First-principles data

rhombohedral potassium copper manganese fluoride KCuMn₂F₆ (space group R32, No. 155) by r2SCAN => ρ_calc 4.02 g/cc, energy relative to the most stable decomposition products 155 meV atom⁻¹, cohesive energy 4.17 eV/atom
hexagonal gallium aluminum nitride Ga₄AlN₅ (space group P6₃mc, No. 186) by r2SCAN => ρ_calc 5.58 g/cc, energy relative to the most stable decomposition products 5 meV atom⁻¹, cohesive energy 4.73 eV/atom
tetragonal ClHHg (space group P4/nmm, No. 129) by rev-vdW-DF2 => lattice energy 58.8 kJ/mol
Fe4H (space group I-42m), transition: Curie by PBE force theorem => paramagnetic Curie temperature θp (force theorem) 2084 K, width of the magnon spectrum from force-theorem calculations 847 meV, coefficient D of the long-wavelength magnon dispersion ħω ≈ Dq² from the force theorem 462 meV Å²
Sr2Sb2Te (space group I4/mmm) by r2SCAN => enthalpy of formation -1.20 eV/atom
tetragonal strontium vanadium tungsten oxide Sr₃V₂W₂O₁₂ (space group P4/mmm, No. 123) by r2SCAN+U => enthalpy of formation -2.74 eV/atom
trigonal Sr-La-Mn compound Sr₈LaMn (space group P-3m1, No. 164) by r2SCAN => enthalpy of formation 0.01 eV/atom
hexagonal Li-Ir-Hg-In compound LiIr₂Hg₃In₆ (space group P6/mmm, No. 191) by r2SCAN => net magnetic moment μ 0.00 μB per atom
orthorhombic Co-Pd-Pt compound Co₂Pd₆Pt (space group Cmmm, No. 65) by r2SCAN => volume 14.2 Å3/atom
LuTaTc2 (space group Fm-3m) by r2SCAN => ρ_calc 13.45 g/cc, energy relative to the most stable decomposition products 189 meV atom⁻¹, cohesive energy 6.38 eV/atom, DOS(EF) 1.01 per eV per atom
tetragonal Ag-Au-In-Bi compound Ag₂AuIn₅Bi (space group I-4m2, No. 119) by PBEsol, at 300 K with vibrations => vibrationally corrected PBEsol equilibrium volume at room temperature 24.77 Å3/atom
monoclinic europium scandium tantalum nitride Eu₂ScTaN₄ (space group P2/m, No. 10) by r2SCAN => incompressibility 182 GPa
orthorhombic cobalt manganese fluoride CoMn₂F₆ (space group Pnnm, No. 58) by r2SCAN+U => ρ_calc 4.11 g/cc, energy relative to the most stable decomposition products 2 meV atom⁻¹
Ba2CaIrO6 (space group Fm-3m) by PBE => net magnetic moment μ 0.00 μB per atom
Mn5NiGa3 (space group C2/m) by PBE => net magnetic moment μ 1.17 μB per atom
ScAlCO (space group R-3m) by r2SCAN+D4 => volume 11.5 Å3/atom; vs experiment: volume 11.55 Å³/atom (293 K, diffraction)